Calculated properties

When unstrained Al6C3N2 (R-3m) is measured, the volume is 11.08 Å³/atom (diffraction). At the GGA-PBEsol level, Al6C3N2 in R-3m (+1% uniaxial strain along [1-100]) shows an average volume per atom of 11.3 Å^3/atom.
According to GGA-PBEsol, Pb2CdSn3S6 in C2/m, no. 12 (-1% uniaxial deformation along [100]) has a lattice parameter a of 17.55 angstrom, a unit cell dimension b of 4.092 angstrom, a c of 8.169 angstrom, a theoretical density of 6.243 g/cc, a mean nearest-neighbor separation of 2.734 angstrom and a min. S–1NN distance of 2.606 angstrom.
According to GGA-PBEsol, CuMnGaS3 in P1, no. 1 (all spins aligned parallel) has a lattice parameter a of 3.768 angstrom, a unit cell dimension b of 5.360 angstrom, a c of 6.529 angstrom, a theoretical density of 4.135 g/cc and a mean nearest-neighbor separation of 2.276 angstrom.
According to AM05, PdFeCo6 in Cmmm, no. 65 has a net spin moment of 1.59 Bohr magnetons per atom.
At the DFT-LDA level, PuZn2 in Fd-3m shows a net spin moment of 1.75 Bohr magnetons per atom.
At the GGA-PBEsol level, Ga5AsSb4 in I-4, no. 82 (+1.5% (110) biaxial strain, out-of-plane dimension fixed) shows a ΔE vs. the undeformed cell of 4.192 meV atom⁻¹ and an average in-plane stress (σxx + σyy)/2 (tensile > 0) of 1.760 GPa.
According to GGA-PBEsol, CoAlGe in P4_2/mmc, no. 131 has a D(E) averaged from about 0.4 eV below to about 0.4 eV above EF of 0.633 states/eV per atom and a relative energy E_rel (reference: P4/nmm ordering) of -35.62 meV atom⁻¹.
At the r2SCAN+rVV10 level, Ba6IrO in P-31m, no. 162 shows a D(E) averaged from about 0.2 eV below to about 0.2 eV above EF of 0.807 states/eV per atom.
At the HISS level, NiTi2S4 in C2/m, no. 12 shows a theoretical energy band gap of 0.00 eV.
At the GGA-PBEsol level, YHf2Al4 in I4/mmm, no. 139 shows an average volume per atom of 19.8 Å^3/atom.
According to MACE-MPA-0 (machine-learned potential), Cu4AuIn in C2/m, no. 12 (remark: without LO-TO splitting) has a highest Γ-point phonon frequency of 187 cm⁻¹.
At the PET-OMat-S (machine-learned potential) level, Os4IrCoSi2 in P-4m2, no. 115 shows a compression modulus of 297 GPa.